compound & space group & method & calculated direct gap E$_g$^dir [eV] & calculated band gap with SOC [eV] & experiment \\
\hline
BaSrZnWO$_6$ & F-43m & HSE06 hybrid DFT & 4.58 & 4.43 & BaSrZnWO6 (Fm-3m): band gap = 3.5 eV (powder, 295 K, diffuse reflectance) \\